Calculated properties

As measured, VO2 (P21/c) has a volume of 9.79 Å³/atom (diffraction).
Task: estimate the DFT-PBE result for VO2 in P21/c.
Answer: volume 9 Å³ per atom

Task: estimate the DFT-PBEsol result for ZrIn in Pm-3m (remark: without LO-TO splitting).
Answer: top optical phonon 173 cm⁻¹

Q: What does PET-OMat-S (machine-learned potential) give for AlZnScC2 in P-4m2, tetragonal (P = 6 GPa)?
A: The volume is 13 Å³ per atom.

Task: estimate the DFT (LDA) result for a free-standing 2D crystal of BiSbTe3 (isotropic in-plane strain of +4.5%).
Answer: ionization potential 5.6 eV